| Crystal | Symmetry | Case | Method | Remark | Average volume per atom [A^3/atom] | measured |
|---|---|---|---|---|---|---|
| Na2Ga2OSe3 | C2 | - | hybrid DFT (HSE06) | - | 22.6 | - |
| Hf2ZnN | P6_3/mmc | - | r²SCAN+SOC | - | 15.5 | - |
| BaBi2S4 | R-3m | - | DFT (LDA) | - | 26.4 | - |
| Ag2HgGeSe4 | I-4 | - | MACE-MPA-0 (machine-learned potential) | - | 27.7 | - |
| TiPt5P | P4/mmm | - | optB88-vdW | - | 15.7 | - |
| Cd2Sn2As2BiSb | C2 | at 1 GPa | DFT (LDA) | - | 30.4 | - |
| CrMo2Fe6Si3 | Immm | - | hybrid DFT (HSE06) | - | 11.4 | - |
| rutile MgF2 | P42/mnm | started as rutile | PET-MAD-S 1.6+D3(BJ) (machine-learned potential) | - | 10.7 | volume 10.87 Å³/atom (diffraction) |
| MgCdSi2P4 | I-4 | - | DFT (r2SCAN) | - | 21.0 | - |
| LaScIn2O6 | R-3 | +0.8% uniaxial strain along [11-20] | r²SCAN+rVV10 | - | 15.1 | - |
| ZrNiGe | P4/nmm | - | DFT (r2SCAN) | - | 15.8 | - |
| CaPdSiN | P4/nmm | - | HISS+SOC | - | 15.6 | - |
| omega-Fe | P6/mmm | - | BLYP | - | 12.5 | Fe (Im-3m): volume 11.77 Å³/atom (300 K, diffraction) |
| Ti2WPt | Fm-3m | - | r²SCAN+rVV10 | - | 15.4 | - |
| HfMoZrCN2 | Cmcm | at 8 GPa | DFT-PBEsol | - | 11.0 | - |
| CaMg2Te3 | Cmcm | - | DFT (r2SCAN) | - | 34.3 | - |
| Ta3MoN4 | P-6m2 | - | PET-OMAD-S (machine-learned potential) | - | 10.5 | - |
| Mg2CuInS4 | I-42m | - | PET-MAD-S 1.6 (machine-learned potential) | - | 22.0 | - |
| Y3AlN4 | R3m | - | r²SCAN+D3(BJ) | - | 16.2 | - |
| RbGaGeBr6 | P312 | - | DFT-PBEsol | - | 34.8 | - |
| Ba2Rh4Ge2AsP | Amm2 | - | hybrid DFT (HSE06) | - | 21.0 | - |
| Pb4Cd2Se5Te | P-3m1 | - | DFT-PBEsol | - | 27.0 | - |
| chalcopyrite CuInSe2 | I-42d | - | hybrid DFT (HSE06) | - | 24.9 | volume 24.24 Å³/atom (diffraction) |
| Cd4SSe3 | Pmn2_1 | at 6 GPa | DFT-PBEsol | - | 24.9 | - |
| BaPAs | P2_1/m | - | DFT (LDA) | doubtful: it relaxed to a cell whose proportions differ from the given one's by over 8% | 25.8 | - |
| B19 TiPd | Pmma | - | HISS | - | 15.3 | TiPd (Pm-3m): volume 16.08 Å³/atom (diffraction) |
| Ti3Zn | I4/mmm | - | BEEF-vdW | - | 16.3 | - |
| double perovskite Ba2LuTaO6 | - | - | hybrid DFT (HSE06) | - | 14.7 | - |
| BiInSb2S6 | Cm | at 2 GPa | rVV10 | - | 24.1 | - |
| CrCu5 | P4/mmm | - | MACE-MPA-0 (machine-learned potential) | not the ground state | 12.0 | - |
| RuPtGaAl | F-43m | - | MACE-MPA-0 (machine-learned potential) | - | 14.0 | - |
| TiNbSe4 | P2/m | +2% biaxial strain in the (001) plane | GFN1-xTB (tight binding) | doubtful: it relaxed to a cell whose proportions differ from the given one's by over 8% | 18.1 | - |